Calculated properties

## Bi8Al2CrSi9O36 [Pm, monoclinic]
G0W0 with spin-orbit coupling results
theoretical bandgap: 3.85 eV

## spinel CuIn5S8
r2SCAN results
bulk modulus B: 76 GPa

## La3Ni4O12 [R-3c, rhombohedral]
r2SCAN results
ρ_calc: 6.46 g/cm3
energy above the convex hull of competing phases: 154 meV per atom
cohesive energy (E_coh): 5.35 eV atom⁻¹
total density of states (TDOS) at E_F: 0.38 per eV per atom

## RbNa2Y3Hg6 [P4/nmm]
r2SCAN+rVV10 results
shear modulus μ: 17 GPa
elastic modulus (E): 44 GPa

## PbGd2ZrO7 [Imma], (301) surface
r2SCAN results
remark: may be polar
surface energy γ: 1.18 J/m2

## Zn2NiAl2F14 [P-3]
r2SCAN+rVV10 results
heat of formation: -2.82 eV atom⁻¹

## ScZrC [Imma, orthorhombic]
r2SCAN results
bulk modulus B: 110 GPa

## Ta2WRe4Al (101) surface [I4/mmm, tetragonal]
r2SCAN results
surface energy γ: 3.46 J/m2

## Li3BiSn2O8 [P43212]
r2SCAN results
bulk modulus B: 79 GPa

## tetragonal perovskite barium titanate
HSE06 results
volume per atom: 12.9 Å3/atom
measured: volume 12.81 Å³/atom (298 K, diffraction)

## Cd3AsTe2 (100) surface [Cmc2_1, orthorhombic]
r2SCAN+rVV10 results
surface energy γ: 0.38 J/m2

## Pd5AgBe4 [P4/mmm]
r2SCAN results
ρ_calc: 9.28 g/cm3
energy above the convex hull of competing phases: -2 meV per atom
cohesive energy (E_coh): 4.37 eV atom⁻¹
total density of states (TDOS) at E_F: 0.24 per eV per atom

## K2Pd6Si [Fm-3m]
r2SCAN results
volume per atom: 18.3 Å3/atom

## Ti2GaGe [P4/mmm, tetragonal]
LDA results
bulk modulus B: 140 GPa

## Hf4In3C2 [P-6m2, hexagonal]
r2SCAN results
orientationally averaged coefficient of linear thermal expansion α_L at room temperature from fully quasiharmonic r²SCAN calculations: 7.7 ppm/K
percentage of the positive CTE contribution offset by negative-Grüneisen modes at room temperature (r2SCAN): 1 %
minimum principal CTE α_min at room temperature (r2SCAN): 7.2 ppm/K
maximum coefficient of linear thermal expansion in any direction at room temperature (r2SCAN): 7.5 ppm/K

## Li2H4TeO6 [C2/m], (110) surface
r2SCAN+rVV10 results
IP: 7.17 eV

## Pd5Hg [C2/m, monoclinic]
LDA results
shear modulus μ: 50 GPa
elastic modulus (E): 138 GPa

## Cs2ZnTiTe4 [Fddd, orthorhombic]
HSE06 results
theoretical bandgap: 2.10 eV

## Li4Pr4OsMo7O32 [P1, triclinic]
r2SCANh results
volume per atom: 12.8 Å3/atom

## TiWSiO4(PO4)2 (110) surface [P-1, triclinic]
r2SCAN+U+rVV10 results
remark: a learned potential puts a cut that couldn't be used 0.15 J/m² lower
semi-local DFT ionization potential (IP): 9.12 eV
semi-local DFT electron affinity (EA): 6.01 eV

## TiFe40Zn7 (001) surface [P-42m, tetragonal]
RPBE results
energy of oxygen adsorption with the revised Perdew–Burke–Ernzerhof (RPBE) functional: -0.53 eV
energy of carbon adsorption with the revised Perdew–Burke–Ernzerhof (RPBE) functional: 1.18 eV
ΔE_C* − ΔE_O* (RPBE): 1.72 eV

## Ge3AsTe4 [Imm2], (141) surface
r2SCAN+rVV10 results
remark: perhaps lowered by a distortion
surface energy γ: 0.30 J/m2

## Mn2InN [P6_3/mmc, hexagonal]
PBEsol results
magnetic moment: 0.00 Bohr magnetons per atom

## MnAl [P-1]
r2SCAN results
volume per atom: 13.9 Å3/atom